compound; space group; system; method; remark; computed VBM–CBM gap [eV]; experimental value
triclinic Cu4P3S4; P-1; -; HSE06 hybrid DFT; -; 2.0; -
orthorhombic Y3Pd; Cmcm; at 6 GPa; DFT (PBEsol); -; 0.0; Y3Pd (Pnma) at ambient pressure: band gap = 0 eV (metallic, no gap)
rhombohedral LaGe2BiO6; R-3m; -; DFT-LDA; -; 0.6; -
ZrNi2Cd3; P6/mmm; on the lattice of ZrNi2Zn3; vdW-DF2; -; 0.0; -
BaAl2O4; P6322; -; mBJ; -; 6.4; BaAl2O4 (P63): optical gap = 6.5 eV (roughly, at 10 K, by ultraviolet excitation spectroscopy, on a powder)
orthorhombic CBr2S4; Pna21; -; GW (G₀W₀@r²SCAN); -; 3.2; -
monoclinic CaMnCl5; C2/c; -; HSE06 hybrid DFT; doubtful; 1.0; -
trigonal FePtSe; P-3m1; -; HSE06+D3(BJ); -; 0.0; -
Hf2ZrNi4Si4; Immm; +2% uniaxial strain along [001]; optB86b-vdW; -; 0.0; -
monoclinic Ti2WAl2; C2/m; at 10 GPa; vdW-DF; -; 0.0; -
tetragonal MgRhCo2C; P4/mmm; -; rSCAN; -; 0.0; -
hexagonal ZnTe; P6422; -; HSE06 hybrid DFT; -; 1.3; ZnTe (zincblende, F-43m): band gap = 2.28 eV (300 K)
cubic PrAg7O12; Im-3; -; HSE06 hybrid DFT; 4f levels left out; 0.0; -
triclinic C22H10Cl4N2; P-1; at 1.5 GPa; HSE06+D3; -; 2.0; -
monoclinic AgCd2InSe4; Cm; constrained to the AgCd2GaSe4 lattice; r2SCAN meta-GGA; -; 0.2; -
TaTi2S2Se4; P3m1; -; LDA+SOC; -; 0.0; -